Calculations on MgAlB4 [P6/mmm] (1:1 superlattice) with optB88-vdW yield a cell volume per atom of 9.0 A^3/atom.

Calculations on ScInCdSe3 [Cmcm] with r2SCAN0 (remark: doubtful: this method may have relaxed the cell to another structure than the given one) yield a cell volume per atom of 26.8 A^3/atom.

Calculations on Li2MgBr4 [Cmmm] with PET-OMat-S (machine-learned potential) yield a cell volume per atom of 24.3 A^3/atom.

With PET-OMat-S (machine-learned potential), we obtain for cesium dichloroiodide [P63/mmc] a cell volume per atom of 55.6 A^3/atom. When CsICl2 (R-3m) is measured, the volume is 35.27 Å³/atom (diffraction).

With AM05, we obtain for Ni2CuGa [P4/mmm] a cell volume per atom of 11.2 A^3/atom.

Calculations on Pd2B [Pnnm] ((100) biaxial strain, ε = -1.2%) with HSE yield a cell volume per atom of 12.5 A^3/atom. As measured, unstrained Pd2B (Pnnm) has a volume of 12.47 Å³/atom (diffraction).

Calculations on NaLiCdO2 [C2/m] ((001) biaxial strain, ε = +0.75%) with r²SCAN yield a cell volume per atom of 13.0 A^3/atom.

With HSE, we obtain for Au3NbSe2Te2 [Cmm2] a cell volume per atom of 29.8 A^3/atom.

With optB88-vdW, we obtain for ZrIrZnIn [F-43m] (ε_[110] = -1%, uniaxial) a cell volume per atom of 17.9 A^3/atom.

With r²SCAN, we obtain for BaScCuS3 [Cmcm] a cell volume per atom of 21.4 A^3/atom.

Calculations on Sc3PtIn2 [P4/mmm] with HISS yield a cell volume per atom of 20.9 A^3/atom.

With TM, we obtain for α-Sn [Fd-3m] a cell volume per atom of 34.3 A^3/atom. In experiments on it, the volume is 34.19 Å³/atom (diffraction).